First-principles data

crystal & symmetry & system & functional & remark & result & experiment \\
\hline
WRhO$_2$S$_2$(010) slab & No. 65 & 12.0 Å film & PBEsol & - & workfunction 5.58 eV & - \\
Li & - & (11-20) film, about 8 Å thick, with Y for the outermost Li & PBEsol & - & workfunction 3.13 eV & - \\
Fe$_2$Li$_2$CS & No. 99 & - & r²SCAN+rVV10 & doubtful & density of states N(E) averaged over approximately E$_F$ ± 0.4 eV 0.421 states/eV per atom & - \\
nickel monoaluminide & - & film with its surfaces parallel to the (110) planes, about 8 Å thick, with Ti for the outermost Al & PBE & - & density of states N(E) averaged over approximately E$_F$ ± 0.2 eV 0.595 states/eV per atom & - \\
Ga$_6$TeS$_2$Se$_3$ & No. 150 & - & revPBE+D3(BJ) & doubtful: it includes the strain energy of another functional's geometry & mixing energy relative to Ga$_2$TeSe and Ga$_2$SSe in the P-6m2 structure -5.724 meV/atom & - \\
Cu2ScGaO4 & P-3m1 & Ti substituting for Ga, 1 in 4 & PBE & doubtful: the moment doesn't fit the electron count, so bands are partly filled on this k-mesh & total magnetic moment per cell 0.873 μB; max. atomic spin moment m$_s$ 0.702 μB & - \\
Ga6Te2SeS3 & - & sheet & LDA & - & calculated bandgap 1.65 eV & - \\
K2ClBr & R-3m & (11-20) surface, 4.6 Å film & PBE & - & avg. NN distance r$_{NN}$ 3.037 Å; film thickness (nucleus to nucleus) 2.516 Å; shortest nearest-neighbor distance 2.993 Å & - \\
SnIn(010) slab & No. 12 & 8.5 Å film & PBEsol & - & density of states N(E) averaged over approximately E$_F$ ± 0.2 eV 0.619 states/eV per atom & - \\
NbTiB$_4$ & No. 71 & - & PBE & - & atomic volume 9.0 Å³/atom & - \\
breithauptite (NiSb) & P63/mmc & (10-10) surface, 6.9 Å film & LDA & - & workfunction 4.78 eV & - \\
CdHgZnSe3 & P3m1 & (11-20) surface, 8.6 Å film & PBE & - & ionisation energy 5.61 eV & - \\
In3GaTeSe3 & Cm & sheet, 1 layer & HSE06@PBE & - & calculated smallest direct gap 1.986 eV & - \\
Sn$_2$STe(010) slab & No. 8 & 8.5 Å film & PBEsol & - & electron affinity χ 3.89 eV & - \\
Ga$_6$Te$_3$Se$_2$S & - & isolated sheet & PBE+D3(BJ) & doubtful: it includes the strain energy of another functional's geometry & mixing energy relative to isostructural Ga$_2$TeSe and Ga$_2$TeS sheets -1.828 meV/atom & - \\
Sn3S4Se2 & Cm & - & PET-OMat-S+D3(BJ) (machine-learned potential) & - & Hill shear modulus 19.80 GPa; Young's modulus (Voigt–Reuss–Hill average) 50.11 GPa; polycrystalline Poisson's ratio ν (Hill average) 0.265 & - \\
AlGa$_5$N$_6$(10-10) slab & No. 157 & 4.8 Å film & HSE06@PBE & - & calculated smallest direct gap 2.487 eV & - \\
MnNaF$_4$(001) slab & No. 14 & 5.6 Å film & PBE & - & avg. NN distance r$_{NN}$ 1.917 Å; film thickness (nucleus to nucleus) 4.350 Å; shortest nearest-neighbor distance 1.822 Å & - \\
Al$_6$WNb & No. 65 & - & LDA & - & density of states N(E) averaged over approximately E$_F$ ± 0.4 eV 0.349 states/eV per atom & - \\
ScMg$_2$(10-10) slab & No. 194 & 5.5 Å film & AM05 & doubtful: it includes the strain energy of another functional's geometry & surface energy σ 1.02 J m⁻² & - \\
SnHf$_2$S$_3$Se$_3$ & No. 8 & - & PET-OMat-S+D3(BJ) (machine-learned potential) & - & formation energy -1.12 eV/atom & - \\
beta-gallium oxide(100) slab & No. 12 & 11.9 Å film & LDA & - & electron affinity χ 5.23 eV & electron affinity 4 eV (single crystal, (100) face, photoemission spectroscopy) \\
Nb$_2$AsP(100) slab & No. 25 & 11.8 Å film & PET-OMAD-S (machine-learned potential) & - & surface energy σ 2.38 J m⁻² & - \\
carbon(110) slab & No. 227 & 3.8 Å film, hydrogen-capped & r2SCAN & - & ionisation energy 3.91 eV & - \\